Q: What does r2SCANh give for scandium aluminate perovskite in Pnma, no. 62?
A: The calculated energy gap is 6.22 eV.

Q: What does r2SCAN+D4 give for B2 ScRu?
A: The lattice parameter along the a axis is 3.185 Å.
In the lab, ScRu (Pm-3m) shows a = 3.203 Å (experimental lattice constant quoted from earlier work).